Computed values

PBEsol run on BaPbHf2O6 (Fm-3m) finished: formation energy per atom = -3.04 eV atom⁻¹
vdW-DF-C09 run on RuPtCu2Al2 (Fmm2) (remark: doubtful: it includes the strain energy of another functional's geometry) finished: formation energy per atom = -0.06 eV atom⁻¹
MACE-MPA-0 (machine-learned potential) run on TiNbPd4 (C2/m) finished: formation energy per atom = -0.52 eV atom⁻¹
r²SCAN run on Li5HCl4 (I4/mmm) finished: formation energy per atom = -1.72 eV atom⁻¹
PBEsol run on RuPt4NiGe4 (Amm2) finished: formation energy per atom = -0.36 eV atom⁻¹
r²SCAN run on Hf2TaC2N (Imm2) finished: formation energy per atom = -1.27 eV atom⁻¹
PBEsol run on A15 V3Au (Pm-3n) finished: formation energy per atom = -0.09 eV atom⁻¹
r²SCAN run on ScAuSn (P-6m2) finished: formation energy per atom = -0.66 eV atom⁻¹
r²SCAN run on TiVB2 (Amm2) finished: formation energy per atom = -0.89 eV atom⁻¹
SCAN+rVV10 run on CoCu3Al (I4mm) (remark: doubtful: it includes the strain energy of another functional's geometry) finished: formation energy per atom = -0.08 eV atom⁻¹
r²SCAN run on Ti2NbHfSi4 (Pmmm) finished: formation energy per atom = -0.45 eV atom⁻¹
r2SCAN+rVV10 run on Mg3Cd2S5 (R3m) finished: formation energy per atom = -1.28 eV atom⁻¹
PET-OMAD-S (machine-learned potential) run on CuGa2Te4 (I-42m), initial structure Fmm2 finished: formation energy per atom = -0.21 eV atom⁻¹
r²SCAN run on Cu6Ge (R-3m) finished: formation energy per atom = 0.04 eV atom⁻¹
RPA@PBEsol run on Ir5Cu (P4/mmm) (remark: doubtful: it includes the strain energy of another functional's geometry) finished: formation energy per atom = 0.06 eV atom⁻¹
SevenNet-l3i5 (machine-learned potential) run on Sc2O (P-3m1) finished: formation energy per atom = -1.90 eV atom⁻¹
PBEsol run on TaMo2O8 (C2/m) finished: formation energy per atom = -2.28 eV atom⁻¹
PBEsol run on SnAsO4 (I-4m2) finished: formation energy per atom = -1.33 eV atom⁻¹
RPA@r2SCAN run on TiCo (Pnma) (remark: doubtful: it includes the strain energy of another functional's geometry) finished: formation energy per atom = -0.24 eV atom⁻¹ [measured: TiCo (Pm-3m): formation enthalpy = -82.6 kJ/mol, or -0.428 eV/atom (298 K, direct synthesis calorimetry)]
LDA run on KB2BiO6 (R-3) (remark: doubtful: it includes the strain energy of another functional's geometry) finished: formation energy per atom = -2.10 eV atom⁻¹
PBEsol run on scandium monosilicide (Pnma) finished: formation energy per atom = -0.91 eV atom⁻¹
OFR2 run on Zr6RuIn2 (P-62m) finished: formation energy per atom = -0.34 eV atom⁻¹
r²SCAN run on ScGaAl2N4 (Cm) finished: formation energy per atom = -1.39 eV atom⁻¹
PBEsol run on Co2Ni2PtAl5 (P2/m) finished: formation energy per atom = -0.70 eV atom⁻¹
PBEsol run on Na2TiN2 (P-3m1) finished: formation energy per atom = -0.66 eV atom⁻¹
AM05 run on Sc3GeN2 (P63/mmc) (remark: doubtful: it includes the strain energy of another functional's geometry) finished: formation energy per atom = -1.78 eV atom⁻¹
PBEsol run on Cu2GaAlS4 (Ama2) (remark: doubtful: it relaxed to a cell whose proportions differ from the given one's by over 8%) finished: formation energy per atom = -0.68 eV atom⁻¹
PET-OMAD-S (machine-learned potential) run on Sn3Zn3Se4Te2 (P3m1) finished: formation energy per atom = -0.31 eV atom⁻¹
LDA run on FeCoSe3 (Cmc21) (remark: doubtful: it includes the strain energy of another functional's geometry) finished: formation energy per atom = -0.44 eV atom⁻¹
PET-OMAD-S (machine-learned potential) run on LiNbIrIn (F-43m) finished: formation energy per atom = -0.38 eV atom⁻¹
SevenNet-l3i5 (machine-learned potential) run on SrHOCl (C2/m) finished: formation energy per atom = -2.14 eV atom⁻¹
optB88-vdW run on Ca2Cu3AlGe4 (P-4m2) (remark: doubtful: it includes the strain energy of another functional's geometry) finished: formation energy per atom = -0.40 eV atom⁻¹